{"compound": "Sc3AuC2", "space_group": "P6_3/mmc", "method": "r²SCAN", "volume [Å3/atom]": 15.6}
{"compound": "PbSb2O6", "space_group": "P-31m", "method": "r2SCAN + SOC", "r²SCAN bandgap including SOC [eV]": 2.50, "measured": "optical gap 3.54 eV (taking the edge as indirect, at an unstated temperature, by diffuse reflectance, on a powder)"}
{"compound": "SiOF2", "space_group": "P21", "method": "r2SCAN+rVV10", "silicon 3p occupation number per atom": 0.8, "occupied Si 3p band center relative to the valence band maximum [eV]": -3.85, "oxygen 2p occupation number per atom": 5.2, "occupied O 2p band center relative to the valence band maximum [eV]": -2.08, "fluorine 2p occupation number per atom": 5.6, "occupied F 2p band center relative to the valence band maximum [eV]": -2.64}
{"compound": "TmRhB4", "space_group": "Pbam", "method": "r²SCAN", "ωp [eV]": 2.87, "RMS Fermi velocity [×10⁵ m/s]": 3.86, "ρ0λ product [×10⁻¹⁶ Ω m²]": 24.7, "minimum plasma frequency [eV]": 2.39, "maximum plasma frequency [eV]": 3.10, "ρ0λ along the best axis [×10⁻¹⁶ Ω m²]": 20.8}
{"compound": "Hf3PdPt2ZnIn2", "space_group": "Amm2", "method": "r²SCAN", "bare Drude plasma energy [eV]": 3.20, "minimum unscreened plasma energy over polarizations [eV]": 0.85, "lowest bulk plasmon energy [eV]": 13.33, "solar absorptance αs (opaque) [%]": 46, "luminous transmittance T_lum for a 10 nm thin film [%]": 18, "hyperbolic window width [eV]": 0.55}
{"compound": "Ba2CeAg5S6", "space_group": "C2/m", "method": "HSE", "computed bandgap energy [eV]": 2.24}
{"compound": "Sc4Pd7Si2", "space_group": "Pbam", "method": "r²SCAN", "formation energy [eV atom⁻¹]": -0.94}
{"compound": "NaCuZrSe2S", "space_group": "Cmcm", "method": "r²SCAN", "Vzz(Na) [×10²¹ V/m²]": 0.176, "EFG asymmetry (Na)": 0.02, "magnitude of the Na quadrupole coupling constant [MHz]": 0.443, "maximum sodium nuclear quadrupole resonance (NQR) frequency [MHz]": 0.221, "Vzz(Cu) [×10²¹ V/m²]": 1.81, "EFG asymmetry (Cu)": 0.50}
{"compound": "Ba2Sb2Te", "space_group": "I4/mmm", "method": "r2SCAN+rVV10", "average interband dielectric loss factor ε″ over the 800–2500 nm band": 6.0}
{"compound": "AgTi4(PO4)6", "space_group": "P-1", "method": "r²SCAN", "bulk modulus K [GPa]": 70}
{"compound": "SrScGa4", "space_group": "P6/mmm", "method": "r²SCAN", "interband imaginary permittivity ε″ at 0.5 eV": 17, "interband imaginary permittivity ε″ at 0.75 eV": 31, "interband imaginary permittivity ε″ at 1 eV": 22, "interband imaginary permittivity ε″ at 1.25 eV": 15, "interband imaginary permittivity ε″ at 1.5 eV": 20, "interband imaginary permittivity ε″ at 2 eV": 18}
{"compound": "Rh3ZnAl2", "space_group": "P4/mmm", "method": "r²SCAN", "elastic tensor component C11 [GPa]": 349, "elastic tensor component C12 [GPa]": 141, "elastic tensor component C13 [GPa]": 142, "elastic tensor component C33 [GPa]": 334, "elastic tensor component C44 [GPa]": 120, "elastic tensor component C66 [GPa]": 119}
{"compound": "Ba8Cu8O19", "space_group": "P1", "method": "r²SCAN", "magnetisation μ0M [T]": 0.045, "Fermi-level spin polarization [%]": 71}
{"compound": "ZrIr2Si2", "space_group": "P4/nmm", "method": "r²SCAN", "average interband dielectric loss factor ε″ over the 800–2500 nm band": 24}
{"compound": "Mg2ScCr3Se8", "space_group": "R-3m", "method": "r2SCAN shifted to the HSE06 gap", "n(E ⊥ c) at 589 nm": 3.24, "RI at 589 nm (along c)": 3.26}
{"compound": "AgF3", "space_group": "Pnma", "method": "r²SCAN", "formation energy [eV atom⁻¹]": -1.17}